DFT results

Within rigid-ion Morse (force field), NiZrO3 (R-3) is found to have a volume of 11.8 Å³/atom.
Within r²SCAN, trigonal BeZn<sub>2</sub>Se<sub>3</sub> (P3m1) is found to have a volume of 20.9 Å³/atom.
Within HSE06+D3(BJ), TiPt2S3Se3 (Cm) is found to have a volume of 19.1 Å³/atom.
Within GGA-PBEsol, orthorhombic Ga<sub>3</sub>BNAs<sub>3</sub> (Pmm2) is found to have a volume of 17.1 Å³/atom.
Within GGA-PBEsol, rhombohedral SnHg<sub>2</sub>Zn<sub>2</sub>Te<sub>5</sub> (R3m) is found to have a volume of 33.3 Å³/atom.
Within HSE06+D3(BJ), rhombohedral ordered In<sub>0.5</sub>Ga<sub>0.5</sub>S<sub>0.75</sub>Se<sub>0.25</sub> (R3m) (+2% biaxial strain parallel to (0001)) is found to have a volume of 24.5 Å³/atom.
trigonal CdGeTeO<sub>6</sub> (P312) was studied in r2SCAN0, where its volume equals 11.7 Å³/atom.
Within rVV10, rhombohedral TiSnPtS<sub>6</sub> (R3) (-1.2% biaxial strain parallel to (0001)) is found to have a volume of 21.1 Å³/atom.
In the lab, Ba2In2O5 (Ima2) shows a volume of 16.97 Å³/atom (diffraction). monoclinic barium indium oxide (C2/m) was studied in r²SCAN, where its volume equals 17.2 Å³/atom.
Within SevenNet-0 (machine-learned potential), tetragonal Ga<sub>4</sub>AlN<sub>4</sub>As (I-4m2) (at 10 GPa) (remark: doubtful: it relaxed to a cell whose proportions differ from the given one's by over 8%) is found to have a volume of 12.7 Å³/atom.
Within rVV10, monoclinic MgCu<sub>2</sub>GeSe<sub>3</sub>Te (Cm) is found to have a volume of 25.3 Å³/atom.
orthorhombic ordered Sr<sub>0.5</sub>Ca<sub>0.5</sub>TiO<sub>3</sub> (Imm2) was studied in MACE-MPA-0 (machine-learned potential), where its volume equals 11.9 Å³/atom.
Within r2SCAN+D3(BJ), rhombohedral ordered Ga<sub>0.5</sub>Al<sub>0.5</sub>P (R3m) (+0.75% biaxial strain parallel to (0001)) is found to have a volume of 20.5 Å³/atom.
monoclinic Al<sub>2</sub>GaB<sub>2</sub>P<sub>5</sub> (Cm) (+3% strain applied along the [010] axis) was studied in HSE, where its volume equals 16.9 Å³/atom.
Within GGA-PBEsol, Ag5Cu (Pmmm) is found to have a volume of 15.8 Å³/atom.
tetragonal Al<sub>4</sub>NPAs<sub>2</sub> (P-42m) (-2% biaxial strain parallel to (001)) was studied in GGA-PBEsol, where its volume equals 18.0 Å³/atom.
Within r²SCAN, monoclinic FrBrCl (C2/m) (at 2 GPa) is found to have a volume of 38.1 Å³/atom.
Within r²SCAN, CdBeSe2 (Cm) is found to have a volume of 22.4 Å³/atom.
Within MACE-MPA-0 (machine-learned potential), rhombohedral Pb<sub>6</sub>CdSTe<sub>6</sub> (R3m) (-1.5% biaxial strain parallel to (0001)) is found to have a volume of 32.7 Å³/atom.
monoclinic Ge<sub>5</sub>C (P2<sub>1</sub>) (+4.5% strain applied along the [010] axis) was studied in HISS (remark: doubtful: it relaxed to a cell whose proportions differ from the given one's by over 8%), where its volume equals 17.4 Å³/atom.
When unstrained InAs (F-43m) is measured, the volume is 27.79 Å³/atom (diffraction). WZ indium(III) arsenide (+1% strain applied along the [11-20] axis) was studied in LDA, where its volume equals 27.7 Å³/atom.
Within SevenNet-l3i5 (machine-learned potential), orthorhombic Y<sub>5</sub>SbBi<sub>4</sub> (Immm) is found to have a volume of 31.5 Å³/atom.
Cs2Ba2AsSb (P4mm) (at 1 GPa) was studied in PET-OMAD-S (machine-learned potential), where its volume equals 44.2 Å³/atom.
Within r²SCAN, Bi2CrInO6 (R3) is found to have a volume of 13.2 Å³/atom.